Simulation summary

At the r2SCAN level, germanium carbide [P2_1/m, monoclinic] (pressure: 2.5 GPa) shows a lattice constant a of 4.485 Å, a lattice constant b of 3.037 Å, a lattice constant c of 6.960 Å, a density of 5.936 g/cm³, a mean distance to the nearest neighbour of 1.770 Å and a mean distance from the Ge site to its first shell of neighbours of 2.013 Å. At the HSE06 level, In3Al2P3As2 [R3m] (-1.2% biaxial strain in the (0001) plane) shows a lattice constant a of 4.060 Å, a lattice constant c of 50.71 Å, a density of 4.412 g/cm³, a mean distance to the nearest neighbour of 2.472 Å, a shortest distance from As to its first shell of neighbours of 2.460 Å and a longest distance from As to its first shell of neighbours of 2.620 Å. At the HSE06 level, Cd2Zn3S2Te3 [R3m, rhombohedral] (ε_biax = +1% in the (0001) plane) shows a lattice constant a of 4.305 Å, a lattice constant c of 52.15 Å, a density of 5.165 g/cm³, a mean distance to the nearest neighbour of 2.569 Å, a shortest distance from Te to its first shell of neighbours of 2.641 Å and a longest distance from Te to its first shell of neighbours of 2.808 Å. At the r2SCAN level, Ga3AlPSb3 [R3m, rhombohedral] shows a lattice constant a of 4.236 Å, a lattice constant c of 41.41 Å, a density of 4.896 g/cm³, a mean distance to the nearest neighbour of 2.545 Å, a shortest distance from Al to its first shell of neighbours of 2.365 Å and a longest distance from Al to its first shell of neighbours of 2.628 Å. According to PBEsol, Ga2AlP3 [P3m1] has a lattice constant a of 3.852 Å, a lattice constant c of 18.87 Å, a density of 3.551 g/cm³ and a mean distance to the nearest neighbour of 2.357 Å. At the r2SCAN+D3(BJ) level, FeV2S6 [C2/m] shows a lattice constant a of 14.83 Å, a lattice constant b of 3.181 Å, a lattice constant c of 6.884 Å, a density of 3.826 g/cm³, a mean distance to the nearest neighbour of 2.251 Å and a β of the conventional cell of 110.6 °. Experimentally, CO2 (solid, Pa-3) at ambient pressure has a density of 1.607 g/cm³ (163 K). According to HSE06+D3, carbon dioxide phase III (pressure: 8 GPa) has a lattice constant a of 4.827 Å, a lattice constant b of 4.391 Å, a lattice constant c of 6.030 Å, a density of 2.287 g/cm³, a mean distance to the nearest neighbour of 1.158 Å and a shortest distance from O to its first shell of neighbours of 1.158 Å. At the PBE+U level, GdRh3Pd2 [P6_322, hexagonal] shows a lattice constant a of 4.952 Å and a lattice constant c of 9.255 Å. At the r2SCAN level, TiAgGa [P6_3/mmc, hexagonal] shows a lattice constant a of 4.424 Å, a lattice constant c of 5.774 Å, a density of 7.649 g/cm³, a mean distance to the nearest neighbour of 2.665 Å, a shortest distance from Ag to its first shell of neighbours of 2.554 Å and a longest distance from Ag to its first shell of neighbours of 2.934 Å. At the r2SCAN level, Ag6SnSO8 [I4_1/amd, tetragonal] shows a lattice constant a of 7.077 Å, a lattice constant c of 18.58 Å, a density of 6.609 g/cm³, a mean distance to the nearest neighbour of 1.916 Å, a shortest distance from S to its first shell of neighbours of 1.483 Å and a longest distance from S to its first shell of neighbours of 1.483 Å. As measured, ScSi (Cmcm) has a = 3.988, b = 9.882, c = 3.659 Å (powder, experimental cell quoted from ICSD 42946, on the paper's own axes). As measured, unstrained ScSi (CrB type, Cmcm) has a density of 3.36 g/cm³. According to r2SCAN, CrB-type scandium monosilicide [Cmcm, orthorhombic] (ε_biax = +2% in the (100) plane) has a lattice constant a of 3.948 Å, a lattice constant b of 10.10 Å, a lattice constant c of 3.734 Å, a density of 3.257 g/cm³, a mean distance to the nearest neighbour of 2.625 Å and a shortest distance from Sc to its first shell of neighbours of 2.784 Å. At the HSE06 level, Ga4PAsSb2 [Amm2, orthorhombic] (pressure: 1.5 GPa) shows a lattice constant a of 4.104 Å, a lattice constant b of 8.209 Å, a lattice constant c of 11.64 Å, a density of 5.319 g/cm³, a mean distance to the nearest neighbour of 2.466 Å and a shortest distance from Ga to its first shell of neighbours of 2.407 Å.